First-principles data

Within r²SCAN, tetragonal Co3Ni2Be5 (P4/mmm) is found to have a mass per unit volume of 6.59 g cm⁻³, a formation energy ΔE_cp relative to the most competing phases of 5 meV per atom, a crystal binding energy relative to isolated atoms of 4.56 eV per atom and a density of states at the Fermi level of 0.47 per eV per atom.
scheelite strontium tungstate (I4_1/a) was studied in r2SCAN+rVV10, where its formation enthalpy equals -2.92 eV per atom. As measured, it has a formation enthalpy of -1621.3 kJ/mol (298 K).
Within r²SCAN, cubic TiWMoOs (F-43m) is found to have a V/N of 15.2 Å3/atom.
rhombohedral NaReO3 (R-3c) was studied in r²SCAN, where its compression modulus equals 161 GPa.
Within r²SCAN, monoclinic LaBe2H7 (Cm) is found to have a net spin moment of 0.00 Bohr magnetons per atom.
tetragonal CsAgO (I4/mmm) was studied in r2SCAN+rVV10, where its V/N equals 26.2 Å3/atom. Experimentally, it has a volume of 26.96 Å³/atom (diffraction).
SrMg2As2 (P-3m1) was studied in HSEsol, where its theoretical minimum direct band gap equals 2.34 eV, its mass per unit volume equals 3.88 g cm⁻³ and its formation energy ΔE_cp relative to the most competing phases equals -127 meV per atom.
Within HSE06, tetragonal lithium carbodiimide (P4_2/mnm) is found to have a theoretical minimum direct band gap of 6.56 eV.
Within r²SCAN, hexagonal ThAuSi (P-6m2) is found to have a V/N of 22.3 Å3/atom. As measured, it has a volume of 21.81 Å³/atom (diffraction).
Within r2SCAN+rVV10, rhombohedral LiLuSe2 (R-3m) is found to have a V/N of 21.8 Å3/atom.
tetragonal Ba2Ca2As2O (I4/mmm) was studied in r²SCAN, where its V/N equals 27.0 Å3/atom.
Rb2LiMoCl6 (R-3m) was studied in r2SCAN+U+rVV10, where its mass per unit volume equals 3.20 g cm⁻³ and its formation energy ΔE_cp relative to the most competing phases equals -23 meV per atom.
Within PBEsol, rhombohedral NaRhS2 (R-3m) is found to have an average linear CTE at room temperature from full quasi-harmonic PBEsol calculations of 15.0 10⁻⁶/K and an absolute ratio of negative- to positive-Grüneisen mode contributions to thermal expansion at room temperature (PBEsol) of 1 %.
ilmenite-type LN (R-3) was studied in r²SCAN, where its formation enthalpy equals -2.77 eV per atom. Measurements on LiNbO3 (R3c) find a formation enthalpy of -1338 kJ/mol.
Mn3CrO6 (Ia-3) was studied in r²SCAN, where its V/N equals 10.3 Å3/atom.
triclinic Rb6V11O28 (P1) was studied in r²SCAN, where its formation enthalpy equals -2.56 eV per atom.
Within PBE, monoclinic PrCuPtO4 (C2/c) is found to have a formation enthalpy of -1.58 eV per atom.
Within vdW-DF3-opt2, orthorhombic WOSCl2 (Imm2) is found to have a formation enthalpy of -1.24 eV per atom.
ZnICl (Pmm2) was studied in r2SCAN+rVV10, where its mass per unit volume equals 4.24 g cm⁻³ and its crystal binding energy relative to isolated atoms equals 2.49 eV per atom.
trigonal NaThAu2Ge2 (P-3m1) was studied in PBE (remark: metallic, and in good metals electrons carry most of the heat), where its Debye velocity v_D equals 1.78 km s⁻¹, its fastest elastic wave speed in any crystal direction equals 3.58 km s⁻¹, its minimum sound velocity over all directions equals 1.23 km s⁻¹, its characteristic acoustic impedance of the polycrystalline material equals 27.6 MRayl and its minimum lattice thermal conductivity at room temperature (Cahill model) equals 0.42 W/(m·K).
orthorhombic nickel(II) sulfate (Cmcm) was studied in r2SCAN+U, where its current spin polarization along the optimal direction equals 0.0 %, its maximum altermagnetic spin splitting equals 0.00 eV, its average altermagnetic (AM) splitting of opposite-spin bands equals 0.000 eV and its stabilization energy of the best altermagnetic state over the best non-altermagnetic state equals -2.4 meV per magnetic atom.
tetragonal NaLi2BN2 (I4/mmm) was studied in r²SCAN, where its mass per unit volume equals 2.01 g cm⁻³, its formation energy ΔE_cp relative to the most competing phases equals 9 meV per atom and its crystal binding energy relative to isolated atoms equals 4.20 eV per atom.
monoclinic LiNdS2 (Cm) was studied in r²SCAN (remark: 4f moments left out), where its net spin moment equals 0.00 Bohr magnetons per atom.
tetragonal CsNa2Pb2Cl7 (I4/mmm) was studied in PBEsol, where its mass per unit volume equals 3.85 g cm⁻³.